At the MS2 level, Magnéli phase tetratitanium heptoxide shows an average volume per atom of 11 Å³/atom. In the lab, it shows a volume of 10.56 Å³/atom (diffraction).
According to revPBE, K2CeP2O8 (space group I41/amd) has a unit-cell edge length a of 6.983 Å and a unit-cell parameter c of 18.103 Å. Experiment gives K2CeP2O8 (I41/amd) a = 7.032, c = 16.68 Å (diffraction).